Calculated properties

Q: What does GGA-PBEsol give for cubic perovskite SrNbO3?
A: The volume is 13 Å³ per atom.
Experimentally, SrNbO3 (Pnma) has a volume of 13.07 Å³/atom (diffraction).

Q: What does mBJ give for MgHfO3 (P4mm)?
A: The mean electron mass is 0.51 electron masses.

Q: What does SevenNet-0 (machine-learned potential) give for AuAlSeTe (R3m) (remark: without LO-TO splitting)?
A: The top optical phonon is 359 cm⁻¹.

Task: estimate the GGA-PBEsol result for TiNb2TaSi4 (Pmm2) (-1% uniaxial strain along [100]).
Answer: volume 15 Å³ per atom

Q: What does RPBE give for a nanosheet of CrGeTe3 (on the lattice of CrSiTe3)?
A: The ionization potential is 4.6 eV.

Q: What does GW (G0W0 from PBEsol) give for Cu2AlGaO4 (P-3m1)?
A: The theoretical smallest direct gap is 3.255 eV.

Q: What does PET-OMat-S (machine-learned potential) give for WNb3Mo2C3 (P3m1)?
A: The volume is 13 Å³ per atom.

Q: What does r²SCAN+rVV10 give for K2YAgBr6 (Fm-3m)?
A: The theoretical band gap is 3.7 eV.

Q: What does MACE-MPA-0 (machine-learned potential) give for PdCuAuSn (Pmm2) (-2.4% biaxial strain in the (100) plane)?
A: The volume is 17 Å³ per atom.

Q: What does GGA-PBEsol give for L21 MnCo2Ge?
A: The volume is 11 Å³ per atom.

Task: estimate the GGA-PBE result for BiIn2GaSe6 (R3) (+5.4% shear strain between [11-20] and [0001]).
Answer: mean distance to the nearest neighbour 2.681 Å, shortest distance from Se to its first shell of neighbours 2.606 Å and longest distance from Se to its first shell of neighbours 3.070 Å

Q: What does GGA-PBE give for 6H-ZnS (started as P63mc (form 2))?
A: The energy of formation is -0.8 eV per atom.
Experimentally, ZnS (phase not stated) has a formation enthalpy of -201 kJ/mol (298 K).

Q: What does GGA-PBEsol give for a nanosheet of CdBr2?
A: The mean distance to the nearest neighbour is 2.768 Å, the height between the outermost atoms is 3.111 Å, the lattice constant a is 3.965 Å and the mean distance from the Br site to its 3 nearest neighbours is 2.768 Å.

Task: estimate the PET-OMAD-S (machine-learned potential) result for SnGe (Imm2) (+2% biaxial strain in the (010) plane).
Answer: volume 29 Å³ per atom

Q: What does optB88-vdW give for W2SeTe3 (P3m1)?
A: The volume is 26 Å³ per atom.

Q: What does GGA-PBE give for Na2AuAgZn2 (P-6m2)?
A: The volume is 20 Å³ per atom.

Task: estimate the GGA-PBE result for Li2F (P-3m1) (on the lattice of Ag2F).
Answer: mean distance to the nearest neighbour 2.155 Å and mean distance from the Li site to its 3 nearest neighbours 2.155 Å

Q: What does SevenNet-l3i5 (machine-learned potential) give for a nanosheet of Cu2WS2Se2 (-0.8% biaxial strain in its plane)?
A: The energy relative to the unstrained cell is 0.708 meV/atom and the mean in-plane stress, positive in tension is -0.334 N/m.

Q: What does DFT-LDA give for Hf3ZrO8 (C2/m) (-1% biaxial strain in the (001) plane)?
A: The lattice constant a is 9.482 Å, the lattice constant b is 6.319 Å, the lattice constant c is 4.852 Å, the density is 8.622 g/cm³, the mean distance to the nearest neighbour is 2.061 Å and the shortest distance from O to its first shell of neighbours is 2.059 Å.

Task: estimate the GGA-PBEsol result for antiperovskite La3AlN.
Answer: volume 25 Å³ per atom

Task: estimate the MACE-MPA-0 (machine-learned potential) result for MgCuO2 (P-6m2).
Answer: elastic constant C11 143.2 GPa, elastic constant C12 153.4 GPa, elastic constant C13 105.0 GPa, elastic constant C33 260.5 GPa and elastic constant C44 68.76 GPa

Task: estimate the GGA-PBE result for K2CdSe2O6 (R-3m) (+1% biaxial strain in the (0001) plane, other dimensions held).
Answer: static permittivity 13

Q: What does HSE03 give for AlTaO4 (Cmc2_1)?
A: The theoretical band gap is 4.7 eV.

Q: What does PET-OMat-S (machine-learned potential) give for WAl (P-6m2)?
A: The volume is 16 Å³ per atom.

Task: estimate the GGA-PBE result for a sheet of MoS2 (+4.5% biaxial strain in its plane).
Answer: electron affinity 4.9 eV

Q: What does DFT-LDA give for InGaSeTe (P-6m2)?
A: The volume is 29 Å³ per atom.

Q: What does GGA-PBE give for AlIn2GaO6 (R3) (on the lattice of ScIn2GaO6)?
A: The mean distance to the nearest neighbour is 2.001 Å and the mean distance from the Al site to its 6 nearest neighbours is 2.030 Å.

Task: estimate the GGA-PBE result for MgCd2Zn3O6 (C222) (+1% biaxial strain in the (010) plane) (remark: doubtful: the differences between the cells may be largely numerical noise or rounding).
Answer: mean electron mass 0.12 electron masses

Q: What does GGA-PBE give for NdCoAl (Pnma)?
A: The lattice constant a is 7.485 Å, the lattice constant b is 4.607 Å and the lattice constant c is 6.675 Å.

Task: estimate the PET-OMat-S+D3(BJ) (machine-learned potential) result for a nanosheet of GaS.
Answer: lowest optical phonon at the zone centre (negative if imaginary) 64.86 cm⁻¹

Q: What does GGA-PBE give for C11b WSi2 (-1.6% biaxial strain in the (001) plane)?
A: The lowest optical phonon at the zone centre (negative if imaginary) is 271.9 cm⁻¹.

Q: What does r²SCAN give for Fe2Co2Pd3Ni (P2/m)?
A: The density of states within about 0.2 eV of the Fermi level is 0.656 states/eV per atom, the spin polarisation near the Fermi level is -60.57 % and the largest spin moment on one atom is 3.214 μB.